{"formula": "VCdCs2Br6", "sg": "Fm-3m", "xc": "r2SCAN+U+rVV10", "enthalpy of formation [eV per atom]": -1.51}
{"formula": "PbK2GeH6", "sg": "Pm", "xc": "r2SCAN+rVV10", "enthalpy of formation [eV per atom]": -0.12}
{"formula": "In2Ag2La", "sg": "I4/mmm", "xc": "r2SCAN", "enthalpy of formation [eV per atom]": -0.38}
{"formula": "TaScYb2O6", "sg": "P2_1/c", "xc": "r2SCAN", "enthalpy of formation [eV per atom]": -3.48}
{"formula": "C4H2N2", "sg": "P-1", "xc": "HSE06+D3", "enthalpy of formation [eV per atom]": 0.34}
{"formula": "Cs2PtF6", "sg": "P-3m1", "xc": "r2SCAN+rVV10", "enthalpy of formation [eV per atom]": -2.44}
{"formula": "GeNbS2", "sg": "P6_3/mmc", "xc": "PBE", "enthalpy of formation [eV per atom]": -0.75}
{"formula": "Cd3Cu2Ca", "sg": "P6/mmm", "xc": "r2SCAN", "enthalpy of formation [eV per atom]": -0.12}
{"formula": "K2TiMoO6", "sg": "P4mm", "xc": "r2SCAN", "enthalpy of formation [eV per atom]": -2.53}
{"formula": "Te6O11Cl2", "sg": "P2_1", "xc": "r2SCAN", "enthalpy of formation [eV per atom]": -1.00}
{"formula": "Al3Zr5", "sg": "P6_3/mcm", "observed": "Al3Zr5 (I4/mcm): formation enthalpy -384 kJ/mol (Knudsen effusion)", "xc": "r2SCAN+rVV10", "enthalpy of formation [eV per atom]": -0.39}
{"formula": "PbP", "sg": "P-3m1", "xc": "LDA", "enthalpy of formation [eV per atom]": 0.11}
{"formula": "ZnSeO4", "sg": "Pnma", "observed": "ZnSeO4 (phase not stated): formation enthalpy -664.73 kJ/mol (298.15 K, solution calorimetry)", "xc": "r2SCAN+rVV10", "enthalpy of formation [eV per atom]": -1.08}
{"formula": "AgAsS2", "sg": "Cc", "xc": "r2SCAN", "enthalpy of formation [eV per atom]": -0.14}
{"formula": "Na2KPO4", "sg": "P2_1/m", "xc": "r2SCAN+rVV10", "enthalpy of formation [eV per atom]": -2.41}
{"formula": "KCu2Sb4", "sg": "Fddd", "xc": "r2SCAN+rVV10", "enthalpy of formation [eV per atom]": -0.09}
{"formula": "Be2PdRu", "sg": "Fm-3m", "xc": "r2SCAN", "enthalpy of formation [eV per atom]": -0.37}
{"formula": "Ta3Al5C2", "sg": "P-3m1", "xc": "r2SCAN", "enthalpy of formation [eV per atom]": -0.30}
{"formula": "LuSBr", "sg": "R-3m", "xc": "r2SCAN", "enthalpy of formation [eV per atom]": -2.12}
{"formula": "AgLiTe2", "sg": "Pnma", "case": "NSP calculation", "xc": "r2SCAN+rVV10", "enthalpy of formation [eV per atom]": -0.44}
{"formula": "Li2PdF6", "sg": "P-31m", "xc": "r2SCAN+rVV10", "enthalpy of formation [eV per atom]": -2.31}
{"formula": "Ir3LuB2", "sg": "P6/mmm", "xc": "r2SCAN", "enthalpy of formation [eV per atom]": -0.73}
{"formula": "PbSn4SiO12P2", "sg": "P2_1", "xc": "r2SCAN+rVV10", "enthalpy of formation [eV per atom]": -2.04}
{"formula": "Li2GeWO6", "sg": "R3", "xc": "r2SCAN+rVV10", "enthalpy of formation [eV per atom]": -2.21}